First-principles data

With MACE-MPA-0+D3(BJ) (machine-learned potential), we obtain for tetragonal ordered AgBr$_{0.5}$I$_{0.5}$ (P4mm) a V/N of 28 A^3/atom.
Calculations on monoclinic In$_3$NAsSb (Cm) with PET-MAD-S 1.6 (machine-learned potential) yield a V/N of 25 A^3/atom.
With GGA-PBE, we obtain for cubic Cu$_3$NiAl$_4$ (Im-3m) a V/N of 13 A^3/atom.
With PET-OMAD-S (machine-learned potential), we obtain for trigonal GeSi$_4$C (P3m1) a V/N of 17 A^3/atom.
With SevenNet-0 (machine-learned potential), we obtain for hexagonal Sc$_2$Pb (P6$_3$/mmc) a V/N of 24 A^3/atom.
With PET-MAD-S 1.6 (machine-learned potential), we obtain for La2MgZn (P4/mmm) a V/N of 29 A^3/atom.
Calculations on rhombohedral MoSn$_2$S$_6$ (R-3) with DFT-LDA yield a V/N of 20 A^3/atom.
Calculations on monoclinic Al$_2$InGa$_3$Sb$_6$ (Cm) with PET-MAD-S 1.6+D3(BJ) (machine-learned potential) yield a V/N of 30 A^3/atom.
With GGA-PBE, we obtain for HfZr3N4 (Pm-3m) a V/N of 12 A^3/atom.
Calculations on orthorhombic SnGePI (Pmn2$_1$) with rev-vdW-DF2 yield a V/N of 28 A^3/atom.
Calculations on orthorhombic Sb$_2$Se$_3$ (Pnma) with PET-OMAD-S+D3(BJ) (machine-learned potential) yield a V/N of 25 A^3/atom. Measurements on it find a volume of 26.92 Å³/atom (diffraction).
Calculations on monoclinic ordered Sn$_{0.5}$Ge$_{0.5}$O$_2$ (P2/c) with rigid-ion Morse (force field) yield a V/N of 11 A^3/atom.